Calculated properties

Formula & Symmetry & Case & Method & Remark & Result & measured \\
\hline
FeO & Fm$\bar{3}$m, no. 225 & +2.4% biaxial strain parallel to (111) & DFT-PBEsol & - & volume 9.7 Å³ per atom & unstrained FeO (Fm-3m): volume = 10.12 Å³/atom (298 K, diffraction) \\
CdZnSeTe & P3m1 & - & PBE+D3(BJ) & - & mean electron mass 0.08 electron masses & - \\
AsSbSTe2 & - & sheet, +3.2% biaxial strain in its plane & DFT (LDA) & doubtful & electron affinity 5.45 eV & - \\
CoNi$_4$Si$_{10}$ & I4/mmm, no. 139 & +1% biaxial strain parallel to (001) & MACE-MPA-0 (machine-learned potential) & - & energy relative to the unstrained cell 1.526 meV/atom; mean in-plane stress, positive in tension 1.823 GPa & - \\